At the TASK level, Ba₂CdAsBi(100) (Cmc2₁) (d_slab = 9.4 Å) shows a calculated minimum vertical band gap of 1.273 eV.
According to HSE06, the (010) surface of Sr2Cu2HfSe5 (C2/m) (4.0 Å film) has a calculated minimum vertical band gap of 2.882 eV.
According to HSE12, CdMgTe₂(112̄0) (R3m) (d_slab = 11.4 Å) has a calculated minimum vertical band gap of 2.831 eV.
According to r2SCAN, a 2D sheet of W₂SeTe₃ (P2/m) (4 monolayers) has a calculated minimum vertical band gap of 1.123 eV.
At the HSE06 level, Pb3Sn2Se4Te (R3m) shows a calculated minimum vertical band gap of 0.489 eV.
According to HSE12, Cu₂TeSe₃(010) (Cc) (d_slab = 5.7 Å) has a calculated minimum vertical band gap of 1.234 eV.
According to mBEEF, CaP₃(100) (C2/m) (d_slab = 7.9 Å) has a calculated minimum vertical band gap of 0.196 eV.
At the HSE06 level, Rb₄SeTe(112̄0) (R3̄m) (d_slab = 5.8 Å) shows a calculated minimum vertical band gap of 2.300 eV.
At the HSE06 level, a thin film exposing the (010) face of MgCaO₂ (thickness ≈ 9 Å) shows a calculated minimum vertical band gap of 4.275 eV.
According to HSE06, InGa2As2Sb (Imm2) has a calculated minimum vertical band gap of 0.317 eV and a direction-averaged hole mass m_h (harmonic mean) of 0.069 m_e.
According to PBEsol, Cd₅SeTe₄(100) (I4̄m2) (d_slab = 4.5 Å) has a calculated minimum vertical band gap of 1.718 eV. As measured, bulk Cd5SeTe4 (alloy, F-43m) has a band gap of 1.43 eV (photoluminescence).
According to HSE06+D3, GeRhTe₃ (R3̄) has a calculated minimum vertical band gap of 1.394 eV.